Task: estimate the HSE06 result for Cd<sub>2</sub>YSbO<sub>6</sub> [R3].
Answer: calculated band gap E<sub>g</sub> 3.51 eV

Task: estimate the BEEF-vdW result for Ti<sub>5</sub>Co [P4/mmm].
Answer: calculated band gap E<sub>g</sub> 0.00 eV

Q: What does AM05 give for CaZr2TeO8 [Cmmm] (-1.5% biaxial strain in the (001) plane)?
A: The calculated band gap E<sub>g</sub> is 2.46 eV.

Task: estimate the r2SCAN result for Zr<sub>3</sub>MoCu<sub>2</sub> [P4/mmm].
Answer: calculated band gap E<sub>g</sub> 0.00 eV

Task: estimate the r2SCAN result for InAl<sub>2</sub>N<sub>3</sub> [P3m1].
Answer: calculated band gap E<sub>g</sub> 1.59 eV

Q: What does r2SCAN give for BN [P-6m2] (+1.5% uniaxial strain along [0001])?
A: The calculated band gap E<sub>g</sub> is 4.94 eV.
In the lab, unstrained BN (P-6m2) shows an optical gap of 6.04 eV (deep-UV cryogenic micro-photoluminescence of the exciton).

Task: estimate the AM05 result for YSH [P-6m2].
Answer: calculated band gap E<sub>g</sub> 1.54 eV

Q: What does DSH give for InSe [C2/m] (biaxial ε<sub>∥</sub> = -0.75%, (100) plane)?
A: The calculated band gap E<sub>g</sub> is 2.16 eV.
As measured, unstrained InSe (phase not stated) has a band gap of 1.2 eV.

Task: estimate the HISS result for MgIn3 [I4/mmm].
Answer: calculated band gap E<sub>g</sub> 0.00 eV

Task: estimate the HSE06 result for MgZnO<sub>2</sub> [Pmmn].
Answer: calculated band gap E<sub>g</sub> 4.20 eV
In the lab, MgZnO2 (alloy, P63mc) shows a band gap of 4.5 eV (film).

Q: What does LDA give for Ti2Cd [P63/mmc]?
A: The calculated band gap E<sub>g</sub> is 0.00 eV.

Task: estimate the DD-r2SCANH result for MgZn<sub>7</sub>O<sub>8</sub> [P3m1] (biaxial ε<sub>∥</sub> = +3%, (0001) plane).
Answer: calculated band gap E<sub>g</sub> 3.77 eV

Task: estimate the HSE06 result for Heusler Co<sub>2</sub>MnGa [Fm-3m] (uniaxial strain ε = -0.8% along [110]).
Answer: calculated band gap E<sub>g</sub> 0.00 eV
Experiment gives unstrained Co2MnGa (L2_1 full Heusler, Fm-3m) a band gap of 0 eV (metallic, no gap).

Q: What does HSE06 give for ZnS [P6<sub>3</sub>mc] (pressure: 10 GPa)?
A: The calculated band gap E<sub>g</sub> is 3.90 eV.
Measurements on ZnS (sphalerite, F-43m) at ambient pressure find a band gap of 3.6 eV.

Task: estimate the PBEsol result for Zn<sub>5</sub>CdO<sub>6</sub> [R32].
Answer: calculated band gap E<sub>g</sub> 0.54 eV

Task: estimate the r2SCAN result for Cu2InAlOSe3 [P1].
Answer: calculated band gap E<sub>g</sub> 0.18 eV